Calculated properties

| Formula | Space group | System | experimental value | Functional | Result |
|---|---|---|---|---|---|
| LaNi₄Pb | Cmmm | with the lattice vectors of LaNi₄Ge | - | SOGGA | theoretical band gap 0.00 eV |
| IrZn2Ge | P63/mmc | - | - | vdW-DF-C09 | density of states N(E) averaged over approximately E_F ± 0.2 eV 0.191 states/eV per atom |
| TiNbZrS₃Se₃ | R3 | - | - | r2SCAN+D3(BJ) | mass per unit volume 4.835 g/cm^3; mean nearest-neighbor separation 2.499 angstrom; cell parameter a 6.126 angstrom; unit-cell edge length c 17.91 angstrom; mean bond length between the Nb site and its 6 nearest neighbours 2.535 angstrom |
| CuCrO2 | P63/mmc | spins 90° spiral | CuCrO2 (R-3m): ordered moment = 2.8 μB (for Cr, give or take 0.2, the largest moment of an elliptical helix, at 5 K, by neutron diffraction, on a single crystal) | GGA-PBEsol | highest spin moment of any atom 2.812 Bohr magnetons; ΔE relative to the FM-initialised state -1.604 meV per Cr atom |